Relaxed structures from a DFT study of interstitial Co in As2Te3 (C2/m)

They can include metastable forms and reference structures, such as a clean host or a free molecule. Learned potentials proposed many of the starting structures, and made any amorphous part.

A periodic cell (As40CoTe60, charge -1), relaxed in r2SCAN+rVV10:
101
Lattice="-14.6132 0 -0.0479 -6.4507 10.0542 -9.9761 -6.4507 -10.0542 -9.9761" pbc="T T T"
Te -14.806 0.012 -19.659
As -17.337 0.109 -18.613
Te -20.014 0.072 -17.225
Te -12.662 -1.987 -17.12
Te -12.645 2.034 -17.113
Te -23.746 -0.002 -16.663
Te -16.452 2.041 -16.677
Te -16.478 -1.99 -16.533
As -19.005 -1.897 -15.678
As -18.896 2.028 -15.671
As -11.615 -4.024 -15.642
As -11.568 0.025 -15.599
As -11.548 4.048 -15.622
As -14.762 -4.205 -14.8
As -14.998 -0.368 -14.52
As -22.443 -2.025 -14.436
As -22.418 2.014 -14.439
As -14.956 4.024 -14.309
Co -16 -2.528 -14.063
Te -10.266 -1.995 -13.352
Te -17.376 -0.054 -13.411
Te -17.452 3.989 -13.375
Te -10.298 -6.043 -13.33
Te -17.831 -4.014 -13.334
Te -10.229 2.018 -13.327
Te -10.23 6.017 -13.338
Te -14.072 -6.079 -12.932
Te -21.428 -4.04 -12.904
Te -21.331 -0.023 -12.931
Te -21.326 4.001 -12.92
Te -13.818 -2.05 -12.777
Te -13.903 2.141 -12.806
Te -13.991 6.092 -12.846
As -16.684 -6.011 -11.585
As -16.42 1.998 -11.459
As -16.635 6.004 -11.465
As -9.309 -8.048 -11.443
As -9.355 -4.026 -11.441
As -16.321 -2.001 -11.444
As -9.278 0 -11.411
As -9.282 3.985 -11.38
As -9.315 8.011 -11.409
Te -19.189 -6.025 -10.365
Te -19.052 -1.978 -10.416
Te -19.092 1.992 -10.397
Te -19.154 6.004 -10.361
Te -11.868 -8.057 -10.345
Te -11.904 -4.003 -10.319
Te -11.839 0.051 -10.313
Te -11.848 4.046 -10.3
Te -11.845 8.004 -10.307
Te -15.666 -8.02 -9.74
Te -8.368 -6.018 -9.695
Te -15.612 -4.091 -9.748
Te -8.341 -2.034 -9.688
Te -8.335 1.981 -9.674
Te -15.609 4.022 -9.712
Te -8.341 6.027 -9.651
Te -15.654 8.023 -9.679
Te -15.566 0.06 -9.616
As -18.184 -8.004 -8.654
As -18.154 -3.974 -8.716
As -18.159 0.01 -8.703
As -18.159 3.989 -8.66
As -10.878 -6.011 -8.581
As -10.875 -2.044 -8.599
As -10.95 1.956 -8.589
As -10.902 5.996 -8.606
As -18.183 8.041 -8.611
Te -13.517 -2.052 -7.178
Te -6.171 -0.019 -7.152
Te -6.167 3.992 -7.189
Te -13.527 -6.018 -7.145
Te -6.177 -4.011 -7.148
Te -13.493 2.019 -7.148
Te -13.485 6.03 -7.047
Te -17.258 -6.04 -6.676
Te -9.999 -4.029 -6.692
Te -17.242 -2.025 -6.683
Te -10.021 -0.004 -6.661
Te -17.267 2.005 -6.661
Te -17.293 6.024 -6.679
Te -9.867 4.102 -6.503
As -12.499 0.034 -5.702
As -12.432 -4.007 -5.639
As -5.078 -2.018 -5.644
As -5.11 1.993 -5.645
As -12.232 4.242 -5.35
As -15.973 -4.042 -4.459
As -15.973 -0.036 -4.463
As -16.036 3.997 -4.474
As -8.63 -2.013 -4.383
As -8.654 1.936 -4.416
Te -11.082 -2.026 -3.389
Te -3.788 -0.019 -3.363
Te -11.109 1.968 -3.397
Te -14.908 2.011 -2.96
Te -14.883 -2.029 -2.943
Te -7.561 -0.026 -2.874
As -10.149 -0.018 -1.404
Te -12.7 -0.002 -0.372

A periodic cell (As40CoTe60, atomic moments summing to 1 μB), relaxed in r2SCAN+rVV10:
101
Lattice="-14.6132 0 -0.0479 -6.4507 10.0542 -9.9761 -6.4507 -10.0542 -9.9761" pbc="T T T"
Te -14.858 0.001 -19.623
As -17.425 0.008 -18.833
Te -12.651 -2.018 -17.096
Te -12.645 2.032 -17.106
Te -20.33 0.013 -17.033
Te -23.798 -0.004 -16.598
Te -16.312 -2.046 -16.533
Co -17.884 0.019 -16.545
Te -16.3 2.06 -16.532
As -11.552 -4.002 -15.593
As -18.908 -1.95 -15.616
As -11.63 0.014 -15.576
As -18.897 1.995 -15.611
As -11.555 4.023 -15.595
As -22.425 -2.012 -14.417
As -15.04 -0.017 -14.358
As -22.426 1.974 -14.42
As -15.101 -4.006 -14.328
As -15.106 3.978 -14.348
Te -17.525 -0.002 -13.438
Te -10.228 -6.027 -13.31
Te -17.529 -4.033 -13.293
Te -10.241 -2.015 -13.315
Te -10.249 2.009 -13.317
Te -17.534 4.039 -13.298
Te -10.231 6.029 -13.317
Te -21.314 -4.016 -12.916
Te -21.345 -0.013 -12.893
Te -21.324 3.987 -12.918
Te -14.009 -6.052 -12.832
Te -14.003 -2.023 -12.817
Te -14.008 2.01 -12.825
Te -14.021 6.033 -12.829
As -9.293 -7.999 -11.432
As -16.634 -6.03 -11.438
As -9.293 -4.009 -11.385
As -16.616 -2.043 -11.389
As -9.324 -0.009 -11.4
As -16.618 2.017 -11.394
As -9.302 3.986 -11.392
As -16.634 6.005 -11.441
As -9.287 7.979 -11.429
Te -11.876 -8 -10.362
Te -11.871 8.001 -10.361
Te -19.164 -6.033 -10.34
Te -11.829 -4.027 -10.306
Te -19.165 -2.007 -10.326
Te -11.866 0.006 -10.296
Te -19.168 2.008 -10.331
Te -11.837 4.03 -10.295
Te -19.168 6.03 -10.344
Te -15.652 -8.057 -9.675
Te -8.314 -6.024 -9.678
Te -15.66 -4.01 -9.68
Te -8.348 -1.998 -9.653
Te -15.657 0.002 -9.661
Te -8.347 2.003 -9.657
Te -15.664 4.008 -9.69
Te -8.318 6.02 -9.682
Te -15.66 8.057 -9.67
As -18.185 -8.033 -8.619
As -18.208 -4.011 -8.603
As -10.891 -1.983 -8.585
As -18.193 0.015 -8.6
As -10.887 2.02 -8.576
As -18.213 4.033 -8.611
As -18.19 8.052 -8.617
As -10.837 -5.994 -8.539
As -10.841 6.025 -8.539
Te -13.467 -6.04 -7.214
Te -13.475 6.064 -7.216
Te -6.186 -4.009 -7.102
Te -13.498 -2.001 -7.132
Te -6.188 0.012 -7.078
Te -13.496 2.03 -7.132
Te -6.187 4.034 -7.104
Te -17.266 -6.028 -6.672
Te -17.276 -2.012 -6.665
Te -17.279 2.013 -6.663
Te -17.267 6.023 -6.676
Te -9.98 -4.032 -6.646
Te -9.978 0 -6.641
Te -9.978 4.038 -6.644
As -12.441 -4.043 -5.661
As -12.441 4.077 -5.663
As -5.095 -1.993 -5.58
As -12.418 0.016 -5.627
As -5.099 2.023 -5.582
As -15.969 -0.011 -4.455
As -15.957 -4.056 -4.432
As -8.632 -2.023 -4.361
As -8.633 2.001 -4.364
As -15.953 4.025 -4.426
Te -11.084 -2.016 -3.376
Te -3.779 0.002 -3.375
Te -11.083 2.021 -3.374
Te -14.895 -2.02 -2.918
Te -7.564 -0.007 -2.858
Te -14.894 1.999 -2.909
As -10.156 -0.014 -1.413
Te -12.716 0 -0.35

A periodic cell (As40CoTe60, atomic moments summing to 1 μB), relaxed in r2SCAN+rVV10:
101
Lattice="-14.6132 0 -0.0479 -6.4507 10.0542 -9.9761 -6.4507 -10.0542 -9.9761" pbc="T T T"
Te -14.776 0.003 -19.624
As -17.316 -0.007 -18.54
Te -12.603 -2 -17.093
Te -19.902 0.011 -17.074
Te -12.625 2.029 -17.062
Te -23.703 0.01 -16.663
Te -16.379 -2.014 -16.615
Te -16.4 2.012 -16.596
As -11.523 -4.011 -15.585
As -18.819 -2.017 -15.596
As -11.526 0.023 -15.587
As -18.806 1.991 -15.518
As -11.545 4.054 -15.539
Co -21.943 4.175 -15.112
As -15.055 -4.038 -14.371
As -15.065 -0.019 -14.405
As -22.381 1.946 -14.433
As -15.076 4.015 -14.394
As -22.311 -2.04 -14.344
Te -17.496 -4.033 -13.358
Te -17.494 -0.008 -13.365
Te -10.193 6.054 -13.351
Te -10.205 -6.035 -13.341
Te -10.171 -2.01 -13.335
Te -10.211 2.038 -13.331
Te -17.51 4.016 -13.34
Te -13.979 -6.041 -12.85
Te -13.976 -2.023 -12.876
Te -13.995 2.002 -12.878
Te -13.992 6.026 -12.874
Te -21.291 -4.063 -12.843
Te -21.242 -0.083 -12.831
Te -21.175 3.861 -12.758
As -9.193 4.025 -11.457
As -9.326 -8.092 -11.394
As -16.589 -6.05 -11.41
As -9.327 -3.997 -11.412
As -16.587 -2.022 -11.44
As -9.26 0.006 -11.406
As -16.565 1.996 -11.433
As -16.579 6.029 -11.416
As -9.254 8.032 -11.391
Te -19.139 -6.028 -10.354
Te -19.152 -1.977 -10.404
Te -19.128 2.008 -10.361
Te -11.838 -8.056 -10.3
Te -11.835 -4.006 -10.315
Te -11.816 0.005 -10.322
Te -11.798 4.033 -10.345
Te -19.131 6.034 -10.349
Te -11.814 8.044 -10.31
Te -15.637 -8.056 -9.671
Te -15.638 -4.014 -9.679
Te -8.33 -1.998 -9.668
Te -15.62 -0.007 -9.692
Te -8.31 2.014 -9.664
Te -15.61 4.022 -9.696
Te -8.297 6.036 -9.669
Te -15.617 8.04 -9.686
Te -8.371 -6.024 -9.635
As -18.204 -8.12 -8.673
As -18.196 -3.955 -8.661
As -18.179 0.069 -8.674
As -10.825 -6.008 -8.6
As -10.857 -1.966 -8.58
As -10.85 2.049 -8.613
As -18.138 4.04 -8.603
As -10.844 6.026 -8.617
As -18.163 8.027 -8.62
Te -6.179 -4.004 -7.115
Te -13.457 -1.999 -7.092
Te -6.175 0.018 -7.143
Te -13.466 2.024 -7.138
Te -6.152 4.028 -7.12
Te -13.455 6.039 -7.139
Te -13.584 -5.991 -6.902
Te -17.33 -6.047 -6.8
Te -17.266 -1.968 -6.711
Te -9.943 0.008 -6.65
Te -17.257 2.005 -6.697
Te -9.93 4.016 -6.655
Te -17.252 6.028 -6.694
Te -9.931 -4.009 -6.623
As -5.106 -1.993 -5.642
As -12.383 0.036 -5.621
As -5.081 2.027 -5.622
As -12.373 4.035 -5.644
As -12.332 -3.964 -5.541
As -16.046 -3.733 -4.693
As -8.611 -2.013 -4.41
As -8.606 2.008 -4.39
As -15.911 4.006 -4.392
As -15.847 0.019 -4.341
Te -11.046 -1.996 -3.375
Te -11.045 2.019 -3.374
Te -3.712 0.002 -3.344
Te -14.811 -2.012 -2.862
Te -7.533 -0.003 -2.877
Te -14.836 2.033 -2.844
As -10.13 -0.018 -1.453
Te -12.699 -0.044 -0.404

A periodic cell (As20CoTe30, atomic moments summing to 1.1 μB), relaxed in r2SCAN+rVV10:
51
Lattice="-0.8559 0 9.9521 7.3066 -10.0542 0.0239 7.3066 10.0542 0.0239" pbc="T T T"
Te 5.363 -2.003 0.303
Te 5.429 6.031 0.335
Te 5.342 -6.004 0.391
Te 12.678 0.004 0.372
Te 5.357 1.995 0.389
As 2.815 1.999 1.348
As 10.313 -4.215 1.429
As 10.22 0.117 1.431
As 10.099 4.017 1.373
As 2.868 -2.01 1.459
Co 9.354 -2.088 2.037
Te 7.426 -8.026 2.743
Te 7.429 -3.868 2.798
Te 7.459 -0.176 2.818
Te 7.422 4.011 2.765
Te 7.497 8.052 2.788
Te 3.632 -4.012 3.376
Te 3.639 0.013 3.377
Te 10.891 1.998 3.443
Te 3.587 4.037 3.438
Te 11.45 -2 3.514
As 8.387 -5.994 4.212
As 1.166 0.045 4.229
As 8.406 1.975 4.222
As 8.774 -2.04 4.337
As 8.474 6.002 4.264
As 5.167 -2.008 5.714
As 5.204 6.07 5.715
As 5.239 -6.043 5.756
As 12.524 -0.013 5.751
As 5.267 2.017 5.767
Te 2.713 -1.998 6.611
Te 2.767 2.055 6.555
Te 10.049 4.002 6.574
Te 10.056 -4.04 6.662
Te 10.062 0.031 6.667
Te 6.21 -3.999 7.219
Te 6.227 -0.028 7.228
Te 6.254 8.051 7.213
Te 6.248 -8.017 7.26
Te 6.26 4.015 7.256
As 10.783 -1.998 8.535
As 3.636 3.993 8.549
As 3.534 -4.03 8.553
As 3.546 -0.003 8.557
As 10.903 2.029 8.594
Te 8.201 -2.018 9.468
Te 8.377 -5.98 9.618
Te 1.017 0.014 9.595
Te 8.34 1.988 9.598
Te 8.317 6.037 9.633

A periodic cell (As40CoTe60, charge +2, atomic moments summing to 1.1 μB), relaxed in r2SCAN+rVV10:
101
Lattice="-14.6132 0 -0.0479 -6.4507 10.0542 -9.9761 -6.4507 -10.0542 -9.9761" pbc="T T T"
Te -14.792 -0.021 -19.649
As -17.365 0.022 -18.582
Te -12.633 -2.003 -17.153
Te -12.598 1.995 -17.174
Te -19.933 0.017 -17.135
Te -23.717 -0.007 -16.68
Te -16.418 -2.012 -16.641
Te -16.414 1.998 -16.647
As -11.562 0.002 -15.651
As -11.573 -4.005 -15.645
As -18.851 -2 -15.614
As -18.862 2.039 -15.64
As -11.524 3.952 -15.56
As -15.095 -4.037 -14.447
As -22.351 -2.029 -14.374
As -15.07 -0.003 -14.421
As -15.074 4.017 -14.418
As -22.355 2.003 -14.347
Te -10.168 6.028 -13.508
Te -17.51 -4.021 -13.4
Te -17.502 0.003 -13.367
Te -17.512 4.027 -13.387
Te -10.182 -6.024 -13.319
Te -10.179 -2.021 -13.322
Te -10.187 1.971 -13.3
Te -14.009 -6.054 -12.913
Te -21.282 -4.034 -12.866
Te -14.012 -2.025 -12.901
Te -21.276 -0.031 -12.856
Te -13.988 2.006 -12.914
Te -13.981 6.013 -12.903
Te -21.269 4 -12.83
As -16.541 -6.096 -11.501
As -16.554 -1.963 -11.492
As -16.572 2.033 -11.455
As -16.587 6.025 -11.458
As -9.287 -8.035 -11.39
As -9.264 -4.032 -11.374
As -9.286 -0.025 -11.395
As -9.294 3.978 -11.364
As -9.293 8.064 -11.365
Te -19.148 -6.063 -10.418
Te -19.159 -1.981 -10.423
Te -19.129 2.014 -10.387
Te -19.142 6.04 -10.386
Te -11.842 -8.032 -10.337
Te -11.834 -4.022 -10.33
Te -11.838 -0.008 -10.342
Te -11.847 4.025 -10.341
Te -11.847 8.051 -10.342
Te -15.596 -8.061 -9.74
Te -15.655 -4.019 -9.712
Te -15.607 0.024 -9.741
Te -8.343 2.028 -9.665
Te -15.628 4.036 -9.712
Te -8.344 6.035 -9.66
Te -15.622 8.033 -9.715
Te -8.316 -6.029 -9.632
Te -8.314 -2.017 -9.64
As -18.22 -4.014 -8.931
As -18.142 -8.082 -8.658
As -18.158 0.065 -8.654
As -18.175 4.053 -8.658
As -18.164 8.039 -8.654
As -10.872 -6.016 -8.606
As -10.873 -2.008 -8.612
As -10.914 2.011 -8.604
As -10.898 6.043 -8.608
Te -13.5 -6.024 -7.175
Te -13.494 -1.983 -7.178
Te -6.138 0.013 -7.179
Te -13.486 2.027 -7.157
Te -6.189 4.046 -7.179
Te -6.466 -4.061 -7.084
Te -13.494 6.052 -7.142
Te -9.966 0.02 -6.675
Te -17.277 2.023 -6.715
Te -9.97 4.027 -6.671
Te -17.278 6.029 -6.702
Te -17.173 -6.12 -6.615
Co -18.674 -4.002 -6.593
Te -10.018 -4.021 -6.635
Te -17.137 -1.899 -6.614
As -12.465 -4.002 -5.653
As -12.416 0.011 -5.667
As -5.122 2.036 -5.678
As -4.982 -1.907 -5.558
As -12.403 4.05 -5.64
As -8.624 1.973 -4.454
As -15.806 -4.037 -4.381
As -8.605 -2.05 -4.45
As -15.896 -0.023 -4.377
As -15.903 4.008 -4.391
Te -11.044 -2.004 -3.417
Te -11.052 2.014 -3.395
Te -3.734 0.049 -3.326
Te -14.82 -2.009 -2.858
Te -7.532 -0.028 -2.944
Te -14.831 2.019 -2.868
As -10.111 -0.037 -1.482
Te -12.664 0.001 -0.409

A periodic cell (As20CoTe30, charge +2, atomic moments summing to 1.1 μB), relaxed in r2SCAN+rVV10 with forces of up to 0.12 eV/Å left:
51
Lattice="-0.8559 0 9.9521 7.3066 -10.0542 0.0239 7.3066 10.0542 0.0239" pbc="T T T"
Te 5.432 -5.922 0.315
Te 12.689 0.043 0.342
Te 5.328 -1.97 0.366
Te 5.375 1.938 0.443
Te 5.468 5.94 0.464
As 10.102 -0.017 1.104
As 2.801 -1.969 1.383
As 2.804 1.95 1.367
As 10.204 4.146 1.442
As 10.223 -4.266 1.485
Te 7.384 -7.992 2.681
Te 7.361 8.052 2.712
Te 7.56 4.014 2.838
Te 7.47 -3.982 2.919
Te 7.573 0.01 2.998
Te 3.617 -3.923 3.372
Te 3.495 0.046 3.402
Te 11.158 1.99 3.438
Te 3.597 3.992 3.378
Te 11.174 -2.046 3.63
As 0.99 0.025 4.162
As 8.395 -6.066 4.288
As 8.436 6.079 4.251
As 8.621 -2.002 4.418
As 8.657 2.036 4.428
As 4.909 -6.373 5.33
As 5.157 -1.878 5.643
As 12.298 -0.184 5.618
As 5.106 6.125 5.609
As 5.459 2.048 5.777
Te 2.932 2.056 6.543
Te 2.704 -1.946 6.598
Te 9.928 4.031 6.608
Te 10.018 -4.056 6.744
Te 9.854 0.068 6.659
Co 8.342 -1.974 6.767
Te 6.096 -8.054 6.984
Te 6.338 -3.786 6.996
Te 6.207 8.014 7.118
Te 6.281 -0.051 7.258
Te 6.283 4.079 7.257
As 3.67 -3.888 8.504
As 3.524 -0.02 8.553
As 10.957 2.151 8.574
As 3.697 3.875 8.59
As 11.082 -2.189 8.765
Te 8.399 -2.095 9.465
Te 1.002 0.047 9.532
Te 8.382 -6.032 9.627
Te 8.434 6.044 9.58
Te 8.367 2.065 9.658

A periodic cell (As40CoTe60, charge +2, atomic moments summing to 1.1 μB), relaxed in r2SCAN+rVV10:
101
Lattice="-14.6132 0 -0.0479 -6.4507 10.0542 -9.9761 -6.4507 -10.0542 -9.9761" pbc="T T T"
Te -14.774 -0.012 -19.655
As -17.306 0.026 -18.591
Te -12.663 -2.011 -17.113
Te -19.954 0.058 -17.116
Te -12.651 2.024 -17.127
Te -23.777 0.021 -16.689
Te -16.367 2.008 -16.609
Te -16.429 -2.027 -16.525
As -18.951 -1.999 -15.673
As -11.575 -4.003 -15.583
As -11.596 0.004 -15.603
As -18.804 2.029 -15.585
As -11.573 4.018 -15.596
As -22.49 -1.982 -14.478
As -15.181 -0.092 -14.463
As -15.095 -4.014 -14.429
As -22.292 2 -14.405
As -15.047 3.978 -14.364
Te -10.212 -6.054 -13.375
Te -10.148 2.014 -13.375
Te -17.522 -4.047 -13.29
Co -19.186 -1.989 -13.312
Te -10.269 -2.001 -13.332
Te -17.602 0.052 -13.343
Te -17.489 4.007 -13.344
Te -10.208 6.005 -13.331
Te -21.139 -3.791 -13.066
Te -13.983 -6.04 -12.894
Te -13.992 -2.038 -12.927
Te -21.268 -0.087 -12.925
Te -14.007 1.942 -12.911
Te -21.285 3.991 -12.886
Te -13.977 6.004 -12.833
As -9.258 -8.069 -11.441
As -16.557 -6.15 -11.365
As -9.194 -3.99 -11.374
As -9.349 -0.036 -11.384
As -9.267 3.986 -11.401
As -16.579 6.02 -11.424
As -9.289 7.989 -11.382
As -16.422 -2.12 -11.306
As -16.531 2.032 -11.345
Te -19.116 -2.04 -10.471
Te -19.133 -6.042 -10.381
Te -11.729 -4.036 -10.365
Te -11.812 -8.048 -10.307
Te -11.832 0.005 -10.317
Te -19.129 2.015 -10.343
Te -11.823 4.015 -10.311
Te -19.136 5.999 -10.342
Te -11.831 8.032 -10.302
Te -8.278 -6.038 -9.71
Te -8.305 -1.995 -9.654
Te -15.605 -0.016 -9.653
Te -8.326 1.991 -9.657
Te -15.613 4.01 -9.664
Te -15.641 8.025 -9.665
Te -15.633 -8.083 -9.65
Te -15.558 -4.072 -9.637
Te -8.329 6.01 -9.65
As -18.236 -0.078 -8.755
As -18.224 -8.101 -8.641
As -10.824 -6.022 -8.605
As -18.141 -4.156 -8.586
As -10.836 -2.002 -8.551
As -10.842 2.018 -8.568
As -18.193 4.063 -8.616
As -10.88 6.001 -8.605
As -18.199 8.053 -8.622
Te -13.428 -6.012 -7.165
Te -6.144 -4.017 -7.148
Te -13.465 -2.009 -7.149
Te -6.133 0.023 -7.091
Te -13.485 2.002 -7.129
Te -6.154 4.008 -7.097
Te -13.517 5.98 -7.142
Te -17.29 -6.056 -6.715
Te -17.244 -2.037 -6.671
Te -17.292 6.058 -6.672
Te -9.935 -4.011 -6.649
Te -9.961 -0.012 -6.643
Te -17.209 1.972 -6.59
Te -9.968 4.003 -6.623
As -12.381 -4.022 -5.646
As -5.06 -2.011 -5.608
As -12.416 -0.006 -5.64
As -12.405 4.018 -5.605
As -5.075 2.032 -5.535
As -16.092 3.726 -4.715
As -15.981 -0.147 -4.465
As -15.939 -4.061 -4.436
As -8.575 -2.042 -4.368
As -8.592 1.986 -4.379
Te -11.024 -2.026 -3.357
Te -3.785 -0.047 -3.346
Te -11.036 2.004 -3.349
Te -14.904 1.943 -3.05
Te -14.858 -2.083 -2.923
Te -7.529 -0.019 -2.85
As -10.141 -0.056 -1.454
Te -12.709 -0.027 -0.414

A periodic cell (As20CoTe30, charge +3), relaxed in HSE06:
51
Lattice="-0.8559 0 9.9521 7.3066 -10.0542 0.0239 7.3066 10.0542 0.0239" pbc="T T T"
Te 5.412 -5.933 0.318
Te 12.646 0.006 0.338
Te 5.313 -1.952 0.402
Te 5.365 1.924 0.422
Te 5.482 5.91 0.44
As 10.107 -0.01 0.975
As 2.795 1.954 1.344
As 10.266 -4.358 1.406
As 10.202 4.152 1.441
As 2.825 -1.959 1.461
Te 7.411 -7.993 2.739
Te 7.38 8.052 2.728
Te 7.594 3.998 2.836
Te 7.473 -3.984 2.993
Te 7.554 0.031 3.034
Te 3.611 3.999 3.337
Te 3.591 -3.951 3.382
Te 3.495 0.038 3.419
Te 11.161 1.973 3.484
Te 11.143 -2.014 3.655
As 1.012 0.019 4.184
As 8.422 6.077 4.243
As 8.442 -6.055 4.316
As 8.568 -1.988 4.424
As 8.658 2.022 4.443
As 4.914 -6.404 5.295
As 4.801 6.353 5.444
As 5.069 -1.902 5.599
As 12.291 -0.101 5.701
As 5.674 2.055 5.786
Te 3.123 2.043 6.468
Te 2.664 -1.984 6.65
Te 9.982 4.034 6.642
Te 9.834 0.083 6.686
Te 9.807 -3.954 6.753
Co 8.289 -1.921 6.788
Te 6.066 -8.062 7.002
Te 6.363 -3.715 6.964
Te 6.127 7.999 7.06
Te 6.294 -0.183 7.208
Te 6.353 4.016 7.342
As 3.495 -0.087 8.541
As 3.672 -3.859 8.581
As 10.898 2.268 8.551
As 3.849 3.761 8.552
As 11.123 -2.178 8.824
Te 8.412 -2.077 9.377
Te 8.439 -6.112 9.608
Te 1.046 0.013 9.558
Te 8.357 2.091 9.624
Te 8.471 6.052 9.616

A periodic cell (As20CoTe30, charge +3), relaxed in HSE06:
51
Lattice="-0.8559 0 9.9521 7.3066 -10.0542 0.0239 7.3066 10.0542 0.0239" pbc="T T T"
Te 5.407 -5.931 0.323
Te 12.661 -0.011 0.32
Te 5.32 -1.94 0.393
Te 5.362 1.921 0.416
Te 5.486 5.909 0.441
As 10.117 -0.004 0.985
As 2.791 1.955 1.338
As 10.262 -4.354 1.402
As 10.196 4.158 1.437
As 2.826 -1.951 1.465
Te 7.384 8.056 2.725
Te 7.408 -7.994 2.753
Te 7.585 3.994 2.83
Te 7.481 -3.991 2.959
Te 7.571 0.029 3.02
Te 3.612 4 3.339
Te 3.59 -3.952 3.386
Te 3.495 0.035 3.429
Te 11.161 1.978 3.487
Te 11.14 -2.02 3.659
As 1.009 0.017 4.19
As 8.414 6.074 4.236
As 8.449 -6.049 4.314
As 8.573 -2.006 4.385
As 8.657 2.011 4.442
As 4.924 -6.388 5.299
As 4.823 6.338 5.437
As 5.074 -1.906 5.627
As 12.311 -0.075 5.698
As 5.659 2.052 5.792
Te 3.112 2.055 6.464
Te 9.993 4.038 6.644
Te 9.849 -4.016 6.735
Te 2.66 -1.984 6.658
Te 9.862 0.116 6.67
Co 8.286 -1.928 6.785
Te 6.085 -8.049 7.001
Te 6.307 -3.752 6.997
Te 6.109 8.004 7.065
Te 6.268 -0.144 7.223
Te 6.362 4 7.353
As 3.492 -0.08 8.533
As 10.902 2.278 8.535
As 3.852 3.773 8.538
As 3.673 -3.863 8.589
As 11.105 -2.187 8.811
Te 8.398 -2.078 9.441
Te 8.437 -6.113 9.607
Te 1.033 0.011 9.571
Te 8.358 2.094 9.607
Te 8.456 6.051 9.63

A periodic cell (As20CoTe30, charge +2, net moment 1 μB), relaxed in HSE06:
51
Lattice="-0.8559 0 9.9521 7.3066 -10.0542 0.0239 7.3066 10.0542 0.0239" pbc="T T T"
Te 5.444 -6.034 0.336
Te 5.432 -2.014 0.345
Te 5.325 1.978 0.345
Te 12.65 0.034 0.371
Te 5.346 6.04 0.51
As 10.075 -3.998 1.26
As 2.97 -2.076 1.394
As 10.081 0.151 1.425
As 2.731 1.856 1.414
As 10.281 4.073 1.404
Te 7.525 -8.041 2.818
Te 7.515 -0.003 2.776
Te 7.563 4.134 2.802
Te 7.547 7.878 2.806
Te 7.537 -4.022 2.872
Te 3.829 -4.034 3.337
Te 11.028 -1.907 3.34
Te 3.785 3.928 3.325
Co 5.402 6.048 3.253
Te 3.567 0.011 3.421
Te 10.897 1.986 3.43
As 1.086 -0.011 4.231
As 8.42 2.006 4.245
As 8.622 -2.08 4.318
As 8.721 6.014 4.329
As 8.714 -5.863 4.394
As 5.068 6.02 5.631
As 12.527 0.015 5.717
As 5.205 1.996 5.692
As 5.347 -6.045 5.753
As 5.338 -2.002 5.757
Te 9.853 -4.028 6.392
Te 2.871 -2.02 6.568
Te 10.186 4.018 6.591
Te 10.084 -0.017 6.694
Te 2.762 2.025 6.677
Te 6.221 4.064 7.037
Te 6.22 7.989 7.038
Te 6.264 -8.08 7.236
Te 6.334 -4.025 7.218
Te 6.248 0.032 7.239
As 3.613 -4.021 8.5
As 10.849 -1.81 8.646
As 3.616 -0.032 8.598
As 10.923 2.049 8.606
As 3.513 3.827 8.622
Te 8.336 -6.074 9.644
Te 8.352 -1.973 9.621
Te 1.079 -0.103 9.606
Te 8.393 2.108 9.615
Te 8.464 6.028 9.637

A periodic cell (As20CoTe30, charge +2, net moment 3 μB), relaxed in HSE06:
51
Lattice="-0.8559 0 9.9521 7.3066 -10.0542 0.0239 7.3066 10.0542 0.0239" pbc="T T T"
Te 5.459 -6.027 0.328
Te 5.45 -2.025 0.339
Te 12.652 0.064 0.373
Te 5.329 1.95 0.352
Te 5.362 6.028 0.389
As 10.12 -4.009 1.209
As 2.987 -2.091 1.371
As 10.086 0.179 1.426
As 2.719 1.831 1.432
As 10.301 4.095 1.382
Te 7.532 -8.046 2.83
Te 7.526 -0.002 2.794
Te 7.558 4.148 2.758
Te 7.55 7.891 2.762
Te 7.577 -4.011 2.896
Co 5.381 6.03 3.214
Te 3.832 -4.033 3.326
Te 11.073 -1.884 3.386
Te 3.563 -0.022 3.419
Te 10.89 2.015 3.428
Te 3.781 3.896 3.385
As 1.077 -0.038 4.219
As 8.412 2.038 4.236
As 8.647 -2.076 4.337
As 8.718 6.024 4.297
As 8.723 -5.839 4.445
As 5.342 -6.04 5.749
As 12.497 0.009 5.717
As 5.173 1.997 5.689
As 5.038 6.023 5.745
As 5.336 -2.007 5.752
Te 9.798 -4.027 6.468
Te 2.862 -2.033 6.56
Te 10.176 4.031 6.581
Te 10.059 0.024 6.685
Te 2.738 1.972 6.666
Te 6.187 4.041 7.089
Te 6.188 8.008 7.096
Te 6.254 -8.072 7.224
Te 6.327 -4.024 7.225
Te 6.246 0.021 7.223
As 3.622 -4.017 8.474
As 10.855 -1.774 8.64
As 3.633 -0.041 8.591
As 10.934 2.065 8.588
As 3.521 3.781 8.611
Te 8.363 -1.967 9.635
Te 1.089 -0.104 9.611
Te 8.402 2.106 9.622
Te 8.462 6.025 9.606
Te 8.349 -6.087 9.659

A periodic cell (As20CoTe30, charge +1), relaxed in HSE06:
51
Lattice="-0.8559 0 9.9521 7.3066 -10.0542 0.0239 7.3066 10.0542 0.0239" pbc="T T T"
Te 5.396 -6.014 0.36
Te 5.4 -2.031 0.363
Te 12.707 0.033 0.39
Te 5.407 1.976 0.368
Te 5.399 6.037 0.425
As 10.197 -4.022 1.194
As 2.876 -2.05 1.374
As 10.175 4.054 1.389
As 10.192 0.055 1.53
As 2.89 1.948 1.51
Te 7.523 -0.017 2.649
Te 7.456 4.014 2.649
Te 7.53 -8.026 2.654
Te 7.462 8.054 2.651
Te 7.218 -4.025 2.804
Te 3.577 -4.025 3.447
Te 3.628 0.029 3.366
Te 10.927 1.977 3.39
Co 9.7 -4.024 3.476
Te 11.044 -1.856 3.466
Te 3.742 3.867 3.45
As 1.13 -0.001 4.123
As 8.428 2.01 4.143
As 8.388 6.031 4.158
As 8.478 -5.985 4.262
As 8.47 -2.062 4.256
As 5.396 6.031 5.694
As 5.376 -6.058 5.805
As 5.375 -1.985 5.806
As 12.57 0.003 5.849
As 5.263 2.011 5.829
Te 10.103 -4.018 6.084
Te 2.894 -1.983 6.557
Te 10.202 3.997 6.577
Te 10.104 0.003 6.746
Te 2.797 2.008 6.727
Te 6.301 -8.056 7.328
Te 6.351 -4.023 7.257
Te 6.305 0.012 7.328
Te 6.252 4.05 7.264
Te 6.25 8.017 7.261
As 3.526 -0.066 8.516
As 10.827 2.075 8.536
As 3.703 -4.023 8.598
As 10.931 -1.842 8.679
As 3.624 3.853 8.66
Te 1.066 -0.084 9.58
Te 8.364 2.094 9.595
Te 8.46 6.034 9.642
Te 8.384 -6.036 9.692
Te 8.382 -2.012 9.689
